{"compound": "CuC₂N₂S₂", "space_group": "P1̄, #2", "method": "vdW-DF-cx", "near-Fermi-level density of states (DOS, window half-width ≈ 0.2 eV) [states/eV per atom]": 0.298}
{"compound": "MnCl₂", "system": "two-dimensional structure", "method": "DFT-PBEsol", "remark": "not the ground state", "maximum site-projected spin moment [μB]": 4.335}
{"compound": "Ti2HfCN2", "space_group": "Imm2", "system": "+1% uniaxial strain along [100]", "method": "DFT-PBEsol", "length of lattice vector a [Å]": 3.111, "unit-cell edge length b [Å]": 4.330, "c [Å]": 9.216, "density ρ [g cm⁻³]": 8.407, "mean nearest-neighbor separation [Å]": 2.140, "shortest Hf–X distance (X in the first shell) [Å]": 2.165}
{"compound": "ReMoS₄", "system": "two-dimensional structure, in-plane uniaxial ε = +1.6%, ⊥ shortest lattice translation", "method": "DFT-PBEsol", "length of lattice vector a [Å]": 3.075, "unit-cell edge length b [Å]": 5.543, "mean nearest-neighbor separation [Å]": 2.380, "out-of-plane distance between the outermost atoms [Å]": 3.277, "shortest Mo–X distance (X in the first shell) [Å]": 2.387, "longest Mo bond length in the first coordination shell [Å]": 2.454}
{"compound": "ilmenite NaSbO₃", "space_group": "R3̄, #148", "system": "-0.5% (0001) biaxial strain", "method": "DFT-r2SCAN", "mean atomic volume [Å^3/atom]": 13, "expt.": "unstrained NaSbO3 (R-3): volume 12.92 Å³/atom (diffraction)"}
{"compound": "Nb4CrC2N3", "space_group": "P-6m2", "method": "PET-OMat-S (machine-learned potential)", "mean atomic volume [Å^3/atom]": 11}
{"compound": "face-centered cubic Au", "method": "WC", "compression modulus [GPa]": 173, "expt.": "bulk modulus 173.2 GPa (298 K, isothermal)"}
{"compound": "TaNbVN₃", "space_group": "Pm, #6", "system": "-1.2% (100) biaxial strain", "method": "DFT-r2SCAN", "calculated electronic band gap [eV]": 0.0}
{"compound": "Sc₅In₂N₇", "space_group": "I4/mmm, #139", "system": "+2% (110) biaxial strain", "method": "DFT-PBE", "ε⊥ (normal to the (110) plane) [%]": -1.280}
{"compound": "Ge₂Y₂Te₅", "space_group": "P3̄m1, #164", "method": "DFT-HSE06", "calculated electronic band gap [eV]": 1.3}
{"compound": "In₅GaPAs₅", "space_group": "P3m1, #156", "method": "DFT-PBEsol", "mean atomic volume [Å^3/atom]": 27}
{"compound": "La₂FeAlO₆", "space_group": "Fm3̄m, #225", "method": "SevenNet-0 (machine-learned potential)", "mean atomic volume [Å^3/atom]": 12}